First-principles data

With DFT-PBE, we obtain for the (101) face of Bi₂O₂Se (bismuth oxyselenide) [I4/mmm, No. 139] (11.1 Å film) an electron affinity (EA) of 3.31 eV.
Calculations on Na₂LiSb (sodium lithium antimonide) [P6₃mc, No. 186] with B3LYP yield a calculated band gap Eg of 1.97 eV.
With HSE06@PBE, we obtain for As replacing O (As_O) in rutile germanium oxide (1 in 16) (remark: doubtful) a calculated largest energy gap near the Fermi level of 1.297 eV. When undoped GeO2 (rutile, P42/mnm) is measured, the optical gap is 5.35 eV (direct-allowed transition).
Calculations on CsCl-type GaCo (110) (12.2 Å film) with DFT-PBE yield an electronic DOS in a window of about ±0.2 eV centered on the Fermi energy of 0.600 states/eV per atom.
With r2SCAN+SOC, we obtain for Y₂ScInN₄ (yttrium scandium indium nitride) [I4/mmm, No. 139] (remark: doubtful: it includes the strain energy of another functional's geometry) a formation energy of -1.45 eV per atom.
Calculations on the (10-10) face of Mg-In compound Mg₅In [P-62m, No. 189] (19.2 Å film) with revPBE yield a workfunction of 2.85 eV.
With MACE-MPA-0+D3(BJ) (machine-learned potential), we obtain for the (010) surface of Ga3P2Sb [Imm2] (6.1 Å film) a surface energy γ of 1.03 J/m².
Calculations on a 2D form of α-molybdic oxide (2 layers) with rev-vdW-DF2 yield a calculated band gap Eg of 1.67 eV. Measurements on bulk MoO3 (Pnma) find a band gap of 2.8 eV (powder, diffuse reflectance).
With DFT-r2SCAN, we obtain for BaSi₂ (barium silicide) [I4₁/amd, No. 141] an electronic DOS in a window of about ±0.4 eV centered on the Fermi energy of 0.294 states/eV per atom.
Calculations on NiSi₂ (nickel disilicide) [Fm-3m, No. 225] with r2SCAN+rVV10 yield an electronic DOS in a window of about ±0.4 eV centered on the Fermi energy of 0.271 states/eV per atom.
With optB88-vdW, we obtain for a sheet of GeSb2Te4 [R3m] (1 layer) (remark: doubtful) an electron affinity (EA) of 4.44 eV.
Calculations on Al replacing Hg (Al_Hg) (next to 4 Te) in Cd₂Hg₂SeTe₃ [R3m, No. 160] (1 in 8) with PBE+D3 (remark: doubtful: it includes the strain energy of another functional's geometry) yield a substitutional energy of -0.56 eV.
Calculations on Bi substituting for W in TiW2CN2 [P-6m2] (1 in 8) with rev-vdW-DF2 yield an electronic DOS in a window of about ±0.4 eV centered on the Fermi energy of 0.341 states/eV per atom.
With Stillinger-Weber (force field), we obtain for ordered ZnS₀.₈Te₀.₂ [I-4m2, No. 119] a min. optical phonon freq. at Γ (imag. as negative) of 52.01 cm^-1.
With DFT-PBE, we obtain for the (010) face of TiNbSi₄ (titanium niobium silicide) [P2₁/m, No. 11] (7.1 Å film) a workfunction of 4.50 eV.
Calculations on a neutral single vacancy (V_Si) in elemental silicon-I (54-atom cell) with DFT (LDA) (remark: doubtful) yield a net μ_spin per cell of 0.223 μ_B and a maximum local spin moment of 0.030 μ_B.